ScZrNi2 [Fm-3m], (110) surface, 8.9 Å film
functional: hybrid DFT (HSE06)
electronic DOS in a window of about ±0.2 eV centered on the Fermi energy: 0.549 states/eV per atom

alpha-copper(II) orthovanadate [P-1], substitutional Bi on the Cu site (Bi_Cu) (4-fold site), 1 out of 6
functional: DFT (r2SCAN)
computed widest band gap in the vicinity of the Fermi level: 0.760 eV
computed HOMO-LUMO gap: 0.000 eV
experimental value: undoped Cu3V2O8 (P-1): band gap = 2.18 eV (powder, diffuse reflectance)

Ti5RuAlC3 (titanium ruthenium aluminum carbide) [R3m], substitutional Si on the C site (Si_C) (site 3 of 3), 1 out of 12
functional: DFT (r2SCAN)
energy of substitution: 3.8 eV

intermetallic CrPd4Au4 [I4/mmm], (110) surface plane, 11.9 Å slab
functional: DFT (PBEsol)
remark: not the ground state
surface energy σ: 1.4 J/m²

Pb3SnSe2Te2 [Cm], (010) surface plane, 8.8 Å slab
functional: DFT (PBEsol)
valence band maximum below the vacuum level: 4.6 eV

CdPd8Te6 [Pm], middle pair
functional: DFT (PBEsol)
electronic DOS in a window of about ±0.4 eV centered on the Fermi energy: 0.485 states/eV per atom
pair association energy (negative favors association): -0.034 eV

CaFeSbO5 [C2/c]
functional: hybrid DFT (HSE06)
computed widest band gap in the vicinity of the Fermi level: 4.073 eV
computed HOMO-LUMO gap: 4.073 eV
highest spin moment of any atom: 3.962 μB

sodium aluminum tetrafluoride [Cmcm], (110) surface plane, 7.1 Å slab
functional: vdW-DF-cx
computed bandgap: 6.4 eV